cubic elpasolite Cs2NaGdF6: theory against experiment

Lattice constant a: calculated: PBE+U 9.267 Å | measured: 9.125 Å (single crystal, 293 K, single-crystal X-ray diffraction)